Ba2ErSbO6 (Fm-3m) was studied in HSE, where its magnetic moment equals 0.3 μB/atom.
FeV (Pm-3m) (-1% biaxial strain parallel to (001)) was studied in GGA-PBEsol, where its magnetic moment equals 0.4 μB/atom. In the lab, unstrained FeV (Pm-3m) shows a saturation moment per atom of 0.41 μB (saturation magnetisation).
VFeCoSi (F-43m) was studied in HSE (remark: doubtful), where its magnetic moment equals 0.5 μB/atom. Measurements on VFeCoSi (alloy, Fm-3m) find a saturation moment per atom of 0.525 μB (film, 10 K, saturation magnetisation).
Within BLYP, Sc3Mn2Pd (P4/mmm) is found to have a magnetic moment of 0.7 μB/atom.
Within HSE, Ti3NbN4 (Pmm2) is found to have a magnetic moment of 0.3 μB/atom.
Within HSE, Ti2AuAg3 (P4mm) is found to have a magnetic moment of 0.3 μB/atom.
La2Mn2O3Se2 (I4/mmm) was studied in GGA-PBEsol, where its magnetic moment equals 0.0 μB/atom.
RuOF (P3m1) was studied in r²SCAN, where its magnetic moment equals 0.3 μB/atom.
Within rVV10, NiGa2S4 (C2/m) (-3% uniaxial strain along [010]) is found to have a magnetic moment of 0.0 μB/atom.
Within HSE, Ni2GeO4 (Fd-3m) (at 16 GPa) is found to have a magnetic moment of 0.6 μB/atom.
LiRuAs2O6 (R3) was studied in HISS (remark: not the ground state; doubtful), where its magnetic moment equals 0.3 μB/atom.
Li3InMn4Sn4 (I4mm) was studied in rev-vdW-DF2, where its magnetic moment equals 1.1 μB/atom.
SrVF6 (R-3m) (under biaxial strain of +2% in the (11-20) plane, other dimensions fixed) was studied in r²SCANh, where its magnetic moment equals 0.1 μB/atom.
Within BEEF-vdW, Li2ReBr4Cl2 (P-1) (remark: not the ground state) is found to have a magnetic moment of 0.3 μB/atom.
Within rev-vdW-DF2+SOC, La2Mn2O3S2 (I4/mmm) (remark: not the ground state) is found to have a magnetic moment of 1.0 μB/atom.
HfV2S6 (P-31m) was studied in r²SCAN, where its magnetic moment equals 0.2 μB/atom.
Within GGA-PBEsol, MgVO3 (Cmcm) (uniaxial strain ε = -2% along [001]) is found to have a magnetic moment of 0.2 μB/atom.
Fe5Ga (Cmmm) was studied in N12, where its magnetic moment equals 1.7 μB/atom.
VCr3Ru4 (Im-3m) was studied in PBEsol+SOC, where its magnetic moment equals 0.8 μB/atom.
Within GGA-PBEsol, V2SiO5 (I4_1/amd) (uniaxial strain ε = -4.5% along [001]) is found to have a magnetic moment of 0.4 μB/atom.
Within HSE, Co3Ni (Pm-3m) (pressurized to 4.5 GPa) is found to have a magnetic moment of 1.5 μB/atom.
Within rMS-RPBEl, LaTi2In3 (P4/mmm) is found to have a magnetic moment of 0.3 μB/atom.
ZrNiCuZn (F-43m) (at the lattice parameters of TiNiCuZn) was studied in r²SCAN, where its magnetic moment equals 0.0 μB/atom.
Within optB88-vdW, Ta2VCu (P4_2/mmc) is found to have a magnetic moment of 0.2 μB/atom.
L10 FePt (P4/mmm) (at the lattice parameters of RuPt) was studied in vdW-DF-cx, where its magnetic moment equals 1.6 μB/atom. When unstrained FePt (P4/mmm) is measured, the net moment is 1.7 μB/atom.
NiSnO3 (R3c) was studied in GGA-PBEsol (remark: not the ground state), where its magnetic moment equals 0.4 μB/atom.
Cu3Co (Pm-3m) was studied in r²SCAN+rVV10, where its magnetic moment equals 0.4 μB/atom.
Co9Ni2Ir (P-62m) was studied in GGA-PBEsol, where its magnetic moment equals 1.4 μB/atom.
Within HISS, Mg4Sc4CoNi (Cmmm) is found to have a magnetic moment of 0.2 μB/atom.
PdV (Pm-3m) was studied in HSEsol, where its magnetic moment equals 1.5 μB/atom.
Within rev-vdW-DF2, SnFe3Ge2 (P6/mmm) is found to have a magnetic moment of 0.7 μB/atom.
Within r²SCAN+rVV10, Ir2Ni (P-3m1) (uniaxial strain ∥ [11-20]: +2%, transverse dimensions constant) is found to have a magnetic moment of 0.2 μB/atom.